DFT results

DFT-LDA predicts that cubic AlTe in Fm-3m (uniaxial [001] strain of +1.5%, laterally clamped) (remark: without LO-TO splitting) has a highest phonon wavenumber at q = 0 (without LO–TO splitting) of 156 1/cm.

GGA-PBEsol gives Zn3Te2Se in Immm (remark: without LO-TO splitting) a highest phonon wavenumber at q = 0 (without LO–TO splitting) of 145 1/cm.

GGA-PBEsol gives orthorhombic ScHfSi in Ima2 (remark: without LO-TO splitting) a highest phonon wavenumber at q = 0 (without LO–TO splitting) of 323 1/cm.

GGA-PBEsol gives orthorhombic InAuMg2 in Cmmm (remark: without LO-TO splitting) a highest phonon wavenumber at q = 0 (without LO–TO splitting) of 292 1/cm.

r2SCAN+rVV10 gives trigonal WTaSe2Te2 in P3m1 ((0001) biaxial strain, ε = -0.5%) (remark: without LO-TO splitting) a highest phonon wavenumber at q = 0 (without LO–TO splitting) of 275 1/cm.

PET-OMAD-S (machine-learned potential) gives TiPtSi in P63mc (remark: without LO-TO splitting) a highest phonon wavenumber at q = 0 (without LO–TO splitting) of 349 1/cm.

rigid-ion Morse (force field) gives K2NiF4-type Ca2SiO4 in I4/mmm (+1.5% shear strain between [001] and [100]) (remark: without LO-TO splitting) a highest phonon wavenumber at q = 0 (without LO–TO splitting) of 844 1/cm.

GGA-PBEsol gives tetragonal W2V in I4/mmm (+3% shear, axes [001] and [110]) (remark: without LO-TO splitting) a highest phonon wavenumber at q = 0 (without LO–TO splitting) of 310 1/cm.

r²SCAN gives Ge3SnO8 in P2/m (remark: without LO-TO splitting) a highest phonon wavenumber at q = 0 (without LO–TO splitting) of 830 1/cm.

rVV10 predicts that trigonal V2MoS4Se2 in P-3m1 (remark: without LO-TO splitting) has a highest phonon wavenumber at q = 0 (without LO–TO splitting) of 379 1/cm.

GFN1-xTB (tight binding) gives orthorhombic ordered Ge0.75Si0.25 in Pmma ((010) biaxial strain, ε = -1.5%) (remark: without LO-TO splitting) a highest phonon wavenumber at q = 0 (without LO–TO splitting) of 337 1/cm.

PET-OMat-S (machine-learned potential) predicts that hexagonal GaAgMn in P6_3/mmc (remark: without LO-TO splitting) has a highest phonon wavenumber at q = 0 (without LO–TO splitting) of 205 1/cm.

GFN1-xTB (tight binding) predicts that trigonal HfSi4C5 in P3m1 (remark: without LO-TO splitting) has a highest phonon wavenumber at q = 0 (without LO–TO splitting) of 855 1/cm.

SevenNet-l3i5 (machine-learned potential) gives trigonal Ru2CaO6 in P-31m (remark: without LO-TO splitting) a highest phonon wavenumber at q = 0 (without LO–TO splitting) of 548 1/cm.

r2SCAN+D3(BJ) predicts that V3Se2 in I4/mmm (remark: without LO-TO splitting) has a highest phonon wavenumber at q = 0 (without LO–TO splitting) of 375 1/cm.

r²SCAN predicts that γ-Mg2GeO4 (uniaxial [001] strain of +3%, laterally clamped) (remark: without LO-TO splitting) has a highest phonon wavenumber at q = 0 (without LO–TO splitting) of 744 1/cm. When unstrained Mg2GeO4 (Fd-3m) is measured, the highest zone-centre phonon is 777 cm⁻¹ (powder, Raman).